Calculated properties

We ran MACE-MPA-0 (machine-learned potential) on Si5C3Ge2 (space group I-4m2) (remark: doubtful: it relaxed to a cell whose proportions differ from the given one's by over 8%) and found that its energy of formation is 0.10 eV/atom.
When C substituting for N (site 3 of 4) in InGa4AlN6 (space group Cm) (1 in 18) is calculated with DFT-LDA (remark: doubtful: the moment doesn't fit the electron count, so bands are partly filled on this k-mesh), the net spin moment of the cell is 0.799 μB and the largest spin moment on one atom is 0.319 μB.
We ran r2SCAN meta-GGA on a neutral As vacancy in BiAs (space group R3m) (32-atom cell, As-rich) and found that its defect formation energy is 1.53 eV.
When a (110)-oriented cubic zinc monosulfide surface (9.5 Å film) is calculated with DFT (PBEsol), the surface energy is 0.53 J/m2.
We ran DFT (PBE) on Ga3PO7 (space group R3m) and found that its lattice constant a is 8.015 Å, its lattice constant c is 6.825 Å, its density is 4.620 g/cm³, its mean distance to the nearest neighbour is 1.733 Å and its mean distance from P to its 4 nearest neighbours is 1.548 Å. Experiment gives it a = 7.897, c = 6.757 Å (single crystal, 293 K, single-crystal XRD) and a density of 4.843 g/cm³ (trigonal, calculated from X-ray cell).
We ran MACE-MPA-0 (machine-learned potential) on a (110) slab of MnCoNi2B2 (manganese cobalt nickel boride) (space group Fmm2, no. 42) (3.6 Å film) and found that its surface energy is 2.14 J/m2.
When a neutral vacancy on the F sublattice (V_F) (3-fold site) in Y3SiF5 (space group P-62m, no. 189) (27-atom cell, from the pure elements) is calculated with DFT (PBEsol), the defect formation energy is 6.25 eV.
We ran PET-OMAD-S (machine-learned potential) on Sn3Si2CGe4 (space group Imm2, no. 44) and found that its energy of formation is 0.18 eV/atom.
We ran LAK on a (100)-oriented Pb6S5Se surface (space group C2/m, no. 12) (19.2 Å film) and found that its theoretical smallest direct gap is 0.845 eV.
We ran r2SCAN+D3(BJ) on an As atom occupying a Se lattice site (As_Se) (site 4 of 7) in Ta2Mo2SSe7 (space group P3m1, no. 156) (4.76% As) (remark: doubtful) and found that its density of states within about 0.4 eV of the Fermi level is 0.439 states/eV per atom.
We ran DFT (PBE) on Sr2HfTiO6 (strontium hafnium titanium oxide) (space group I4/m, no. 87) and found that its mean electronic relative permittivity is 5.196, its long-wavelength refractive index (mean over directions) is 2.279 and its birefringence (extraordinary less ordinary index) is 0.015.
When a sheet of HfSnS4 (space group C2/m) (1 layer) is calculated with PW91 (remark: doubtful: it includes the strain energy of another functional's geometry), the energy of formation is -0.93 eV/atom.
We ran HSE03 on a (010)-oriented GeSiN2O surface (space group Cm, no. 8) (6.0 Å film) and found that its theoretical smallest direct gap is 2.848 eV.
We ran DFT (PBE) on a (11-20)-oriented copper indium oxide surface (space group R3m, no. 160) (3.5 Å film) and found that its ionization energy is 5.18 eV.
We ran DFT (PBE) on a (0001)-oriented eta-TiNi3 surface (10.4 Å film) and found that its surface energy is 2.12 J/m2.
When a Bi atom occupying a Sn lattice site (Bi_Sn) in intermetallic Fe3Sn (space group P63/mmc, no. 194) (1 in 6) is calculated with r2SCAN+rVV10 (remark: doubtful: it includes the strain energy of another functional's geometry), the substitution energy is 0.99 eV.
When the (001) surface of bcc Fe (space group Im-3m) (4.3 Å film) is calculated with DFT (PBE), the theoretical band gap is 0.00 eV. As measured, bulk Fe (Im-3m) has a band gap of 0 eV (a metal, no gap).
When PdSi (space group Pmmn) is calculated with PET-OMAD-S (machine-learned potential), the volume is 14.0 Å³/atom. In the lab, PdSi (Pnma) shows a volume of 14.65 Å³/atom (diffraction).
We ran r2SCAN+rVV10 on ordered In0.5Ga0.5S (space group R3m, no. 160) and found that its hole mass (harmonic mean over directions) is 0.348 m_e.
We ran DFT (PBE) on a Sb atom occupying a Bi lattice site (Sb_Bi) in intermetallic CsBi2 (space group Fd-3m, no. 227) (6.25% Sb) (remark: doubtful: differences from other cells or methods may come from unequal k-meshes, smearings or other settings) and found that its density of states within about 0.4 eV of the Fermi level is 0.377 states/eV per atom.
When HfNb2Mo3N6 (hafnium niobium molybdenum nitride) (space group P-62m, no. 189) is calculated with r2SCAN+SOC (remark: doubtful: it includes the strain energy of another functional's geometry), the energy of mixing from NbMoN2 and HfMoN2 in the P-6m2 structure is -12.77 meV/atom.
When In2GaAlAs2N2 (space group Pm, no. 6) is calculated with MACE-MPA-0 (machine-learned potential), the energy of mixing from In2GaAlN4 and In2GaAlAs4 in the Pm structure is 127.5 meV/atom.
We ran PBE0 on a Pb atom occupying an Ag lattice site (Pb_Ag) in Cs2AgBiF6 (cesium silver bismuth fluoride) (space group Fm-3m, no. 225) (1 in 4) and found that its theoretical widest gap near the Fermi level is 3.358 eV and its largest spin moment on one atom is 0.109 μB.
We ran DFT-LDA on a (010)-oriented intermetallic PdSn surface (space group Pnma, no. 62) (6.0 Å film) and found that its density of states within about 0.2 eV of the Fermi level is 0.553 states/eV per atom.
When a (010)-oriented ordered Ga0.5Al0.5P surface (space group Pmc21, no. 26) (13.3 Å film) is calculated with r2SCAN meta-GGA, the electron affinity is 3.69 eV.
When a sheet of Mo2S3Se (space group P21/m) (2 layers) is calculated with PBE+D3(BJ), the electron affinity is 4.44 eV.
We ran PET-OMAD-S (machine-learned potential) on ordered Si0.125Ge0.875 (space group R3, no. 146) and found that its volume is 20.4 Å³/atom.
We ran DFT (PBE) on a (100)-oriented D023 zirconium trialuminide surface (space group I4/mmm, no. 139) (6.0 Å film) (remark: doubtful: it includes the strain energy of another functional's geometry) and found that its surface energy is 1.77 J/m2.
We ran LAK on ordered W0.5Mo0.5S2 (space group Pmma, no. 51) and found that its theoretical smallest direct gap is 1.652 eV. In the lab, W0.5Mo0.5S2 (alloy, 2H, P63/mmc) shows a smallest direct gap of 1.94 eV (80 K, reflectance spectroscopy).
When β-HgS (space group F-43m) is calculated with HSE06 hybrid DFT, the theoretical band gap is 0.39 eV. When HgS (F-43m) is measured, the optical gap is 0.54 eV (film, absorption edge from transmission and reflection).
We ran r2SCAN meta-GGA on a (010) slab of CoNiSi2 (cobalt nickel silicide) (space group Pmn21, no. 31) (10.3 Å film) and found that its density of states within about 0.2 eV of the Fermi level is 0.655 states/eV per atom.
We ran DFT (PBEsol) on a neutral vacancy on the In sublattice (V_In) in InAlCTe (space group R3m, no. 160) (28-atom cell) and found that its theoretical gap between filled and empty levels is 0.176 eV.